Simulation summary

AuLaSSe (Amm2) (at 1 GPa) was studied in GGA-PBE, where its calculated Eg equals 0.00 eV.
Mo2SeTe3 (P3m1) was studied in rev-vdW-DF2, where its average volume per atom equals 24.1 A^3/atom.
Ge2SbGaTe5 (P3m1) (-1.2% uniaxial strain along [0001]) was studied in rev-vdW-DF2, where its ⟨ε⊥⟩ equals 0.366 %.
Within revPBE, Li₃In (Fm-3m, cubic) (+3% uniaxial strain along [110], other dimensions held) is found to have an electronic density of states near the Fermi level (within about 0.2 eV) of 0.408 states/eV per atom and a mean Fermi velocity ⟨vF⟩ of 8.369 10⁵ m/s.
Within GW (G₀W₀@PBE), cubic tungstic oxide is found to have a calculated Eg of 0.92 eV. Experimentally, WO3 (P21/c) has a band gap of 2.6 eV.
ErNbO₂ (R-3m, rhombohedral) was studied in GGA-PBEsol, where its electronic density of states near the Fermi level (within about 0.2 eV) equals 1.727 states/eV per atom, its mean Fermi velocity ⟨vF⟩ equals 1.299 10⁵ m/s, its spin polarization near the Fermi level equals -75.41 % and its maximum atom-resolved spin moment equals 2.348 Bohr magnetons.
Within GGA-PBE, Ga₂Al₃P₃As₂ (R3m, rhombohedral) (+0.75% uniaxial strain along [0001]) is found to have an E_strain of 0.498 meV atom⁻¹ and an axial stress under uniaxial loading (tensile positive) of 1.021 GPa.
Within PBE+D3, bayerite H₃AlO₃ (-3% biaxial strain in the (100) plane, other dimensions held) is found to have a me* of 0.43 m₀.
A sheet of HfPtSe10 was studied in DFT-LDA, where its electronic density of states near the Fermi level (within about 0.2 eV) equals 0.365 states/eV per atom.
A free-standing 2D crystal of ordered W₀.₅Mo₀.₅Se₂ was studied in GGA-PBEsol, where its orientationally averaged effective hole mass (harmonic average) equals 0.534 m₀.
Within GGA-PBEsol, Mo₃Cr₃Pb₂ (R32, rhombohedral) (remark: doubtful) is found to have an electronic density of states near the Fermi level (within about 0.2 eV) of 0.864 states/eV per atom and a maximum atom-resolved spin moment of 0.976 Bohr magnetons.
A free-standing 2D crystal of HfSSe (+3.2% uniaxial strain along a shortest lattice vector) was studied in GGA-PBEsol (remark: doubtful), where its me* equals 0.36 m₀.
TiVC₂ (P4/mmm, tetragonal) was studied in r²SCAN, where its calculated Eg equals 0.00 eV.
Within PET-MAD-S 1.6+D3(BJ) (machine-learned potential), cubic perovskite potassium niobium oxide (+2% biaxial strain in the (001) plane) is found to have an E_strain of 11.72 meV atom⁻¹ and an average in-plane stress (tensile positive) of 7.151 GPa.
Within revPBE, ordered Ga₀.₈₇₅Al₀.₁₂₅P (P3m1, trigonal) (-3% biaxial strain in the (0001) plane) is found to have an average volume per atom of 20.6 A^3/atom.
Within GGA-PBEsol, hexagonal diamond (carbon) (+2% biaxial strain in the (0001) plane) is found to have an average volume per atom of 5.8 A^3/atom. Experiment gives unstrained C (P63/mmc) a volume of 5.66 Å³/atom (diffraction).
RbK₂VO₃ (P2₁3, cubic) was studied in PBE+U, where its net magnetization equals 0.00 Bohr magnetons per atom.
A sheet of Sn2S3Se was studied in PW91, where its calculated Eg equals 1.11 eV.
ordered MoS₁.₅Te₀.₅ (P-6m2, hexagonal) (-1% biaxial strain in the (0001) plane) was studied in MACE-MPA-0+D3(BJ) (machine-learned potential), where its E_strain equals 3.273 meV atom⁻¹ and its average in-plane stress (tensile positive) equals -2.844 GPa.
Within PET-OMat-S (machine-learned potential), InGaAl₂P₄ (P1, triclinic) is found to have an average volume per atom of 22.2 A^3/atom.
A sheet of MoSSe (+3.6% uniaxial strain along a shortest lattice vector, other dimensions held) was studied in Stillinger-Weber (force field), where its E_strain equals 11.66 meV atom⁻¹ and its uniaxial stress (tension positive) equals 3.345 N/m.
Fe₂CoNiB₄ (Pm, monoclinic) (-0.5% biaxial strain in the (100) plane) was studied in GGA-PBE, where its electronic density of states near the Fermi level (within about 0.2 eV) equals 0.452 states/eV per atom, its spin polarization near the Fermi level equals -56.14 % and its maximum atom-resolved spin moment equals 0.885 Bohr magnetons.
Within GGA-PBE, ordered Sn₀.₁₂₅Si₀.₃₇₅Ge₀.₅ (P3m1, trigonal) is found to have a unit-cell parameter a of 4.052 Å, a c-axis lattice parameter of 13.38 Å, a ρ of 4.309 g/cc and an average nearest-neighbor distance of 2.450 Å.
Within vdW-DF, Sr₂ScTaO₆ (Amm2, orthorhombic) (+3.6% shear strain between [001] and [100]) (remark: doubtful: the cell may not be fully relaxed) is found to have a calculated minimum direct band gap of 1.559 eV.